## Co₃InSnS₂ [R3̄m, no. 166], phosphorus on the sulfur site
r2SCAN with HSE06 band edges results
charge-state transition level (0/−1) referenced to the VBM: 0.01 eV
charge-state transition level (0/−1) under the CBM: 0.71 eV

## NdFe₄Al₈(110) surface [I4/mmm, no. 139], top layer a half layer of Al, then NdFe₂
DFT (r2SCAN) results
E_vac − EF: 3.87 eV

## Ti₃O₃N₂(010) surface [Cmcm, no. 63], top layer 2 O, then 2 Ti
DFT (r2SCAN) results
E_surf: 0.98 J/m2

## Ba₆Fe₈S₁₅(110) surface [I4/m, no. 87], top layer Ba₂S, then S, from the bulk band edges
DFT (r2SCAN) results
ionisation energy: 2.69 eV

## Ca₃Si₈P₁₄ [P2₁/c, no. 14], selenium on the phosphorus site, atomic position 4e: 0.41, 0.1, 0.29
r2SCAN with HSE06 band edges results
number of singly occupied orbitals in the +1 charge state: 0.00
number of singly occupied orbitals in the 0 charge state: 1
number of singly occupied orbitals in the -1 charge state: 0.00

## BaW₂O₆(111̄) surface [C2/m, no. 12], top layer 2 O, then W, from the bulk band edges
r2SCAN+U results
ionisation energy: 5.25 eV

## ordered K₀.₇₅Li₀.₂₅Si(101) surface [Pnma, no. 62], top layer 2 K, then K, from the bulk band edges
DFT (r2SCAN) results
ionisation energy: 2.81 eV

## sodium silicide (NaSi) [C2/c, no. 15], germanium on the silicon site, 8f (0.06, 0.2, 0.69), growth conditions giving the lowest defect formation energy
r2SCAN with HSE06 band edges results
formation energy at the VBM for charge state +2: 0.65 eV
formation energy at the VBM for charge state +1: 0.32 eV
formation energy at the VBM for charge state 0: 0.03 eV
formation energy at the VBM for charge state -2: 3.95 eV

## monoclinic HfO2 [P21/c], F on O's site, site 4e at 0.43 0.17 0.66
DD-RSH-CAM results
charge-state transition level (+1/0) referenced to the VBM: 6.20 eV
charge-state transition level (+1/0) under the CBM: 0.66 eV
charge-state transition level (0/−1) referenced to the VBM: 6.34 eV
charge-state transition level (0/−1) under the CBM: 0.53 eV

## Cu2InBSe4 [I-4], (101) surface, ending in Cu over Se and, on the other side, ending in Se over B
DFT (r2SCAN) results
mean surface excess energy per unit area: 0.31 J/m2
average of the principal surface stresses (mean of both faces, tension positive): 0.3 N/m

## Cu2SiTe3 [Cc], interstitial Si, in the growth that favours it most
r2SCAN+rVV10 with HSE06 band edges results
defect formation energy at mid-gap: 2.43 eV

## aluminum fluoride (AlF₃) [Pm3̄m, no. 221]
DFT (r2SCAN) results
atomic volume: 11.6 Å³/atom
experiment: AlF3 (R-3c): volume 10.92 Å³/atom (diffraction)

## theta-alumina, fluorine-hydrogen pair (F(O)–Hᵢ)
DFT (r2SCAN) results
metastable charge-state transition level (+2/+1) referenced to the VBM: 3.80 eV
metastable charge-state transition level (+1/0) referenced to the VBM: 1.68 eV
metastable charge-state transition level (−1/−2) referenced to the VBM: 5.40 eV

## ullmannite-type IrSbSe(210) surface [P2₁3, no. 198], top layer Sb, then Ir, from the bulk band edges
hybrid DFT (HSE06) results
ionisation energy: 5.67 eV

## USb2O6 [C2/m]
r2SCAN+rVV10 results
exfoliation energy (E_exf): 35.7 meV/Å^2
exfoliation energy per atom: 107 meV/atom
ionisation energy of the monolayer: 6.64 eV
χ (monolayer): 4.16 eV

## Ga7AlP8 [F-43m], Cr on Ga's site, site 4a at 0 0 0, in the growth that favours it most
r2SCAN with HSE06 band edges results
formation energy at the VBM for charge state +1: 0.92 eV
formation energy at the VBM for charge state 0: 1.41 eV
formation energy at the VBM for charge state -1: 2.74 eV
formation energy at the VBM for charge state -2: 4.71 eV